Simulation summary

With HSE06+D3, we obtain for C4Cl3CoO4Si (R3, rhombohedral) (+0.75% uniaxial strain parallel to [11-20]) a volume of 20.0 Å³ per atom.
With PBEsol, we obtain for Ir3Mn2Ge (P63/mmc, hexagonal) (remark: not the ground state) a volume of 15.1 Å³ per atom.
Calculations on Cu7Ag (P-6m2) (+0.75% biaxial strain in the (10-10) plane) with r²SCAN yield a volume of 12.4 Å³ per atom.
Calculations on MgTe (Fm-3m) (-0.5% uniaxial strain along [001]) with PBEsol yield a volume of 25.7 Å³ per atom. In experiments on unstrained MgTe (P63mc), the volume is 32.42 Å³/atom (diffraction).
With PBEsol, we obtain for Cu6PtCo (P-6m2, hexagonal) a volume of 11.8 Å³ per atom.
With HSE06, we obtain for AlCuPt2 (Cmmm, orthorhombic) a volume of 13.8 Å³ per atom.
With HSE06, we obtain for In3BN4 (Imm2, orthorhombic) a volume of 13.3 Å³ per atom.
With PBEsol, we obtain for ZrHf2SiO8 (P-42m, tetragonal) a volume of 10.3 Å³ per atom.